Computed values

Calculations on Nb3As [P42/n] with DFT (r2SCAN) yield an elongation of the equilibrium shape of 1.19, a flatness of the equilibrium shape of 1, a share of the equilibrium shape on its main form of face of 44 %, a mean surface energy of the equilibrium shape of 1.939 J/m², a formation energy of a 5 nm particle of -0.239 eV per atom and a sphericity of the equilibrium shape of 0.94.
Calculations on InSb₃Te₆ [No. 11] with hybrid DFT (HSE06) yield a calculated least direct gap of 0.66 eV.
With DFT (r2SCAN), we obtain for KAg₂₃S₈F₈ [No. 1] a density of 6.67 g/cm³ and a cohesive energy of 3.08 eV/atom.
Calculations on Bi₂Te₃ [No. 12] with r2SCAN+rVV10, harmonic yield a lowest optical phonon at Γ (negative if imaginary) by r2SCAN of 26 cm⁻¹, a highest phonon at Γ without the LO shift by r2SCAN of 145 cm⁻¹, a lowest phonon among the waves that double the cell (negative if imaginary) by r2SCAN of -15 cm⁻¹, a most imaginary phonon (negative, or 0 if there is none) by r2SCAN of -15 cm⁻¹ and a top of the phonon spectrum by r2SCAN of 146 cm⁻¹. In experiments on Bi2Te3 (rhombohedral, R-3m), the highest zone-centre phonon is 133 cm⁻¹ (300 K, Raman).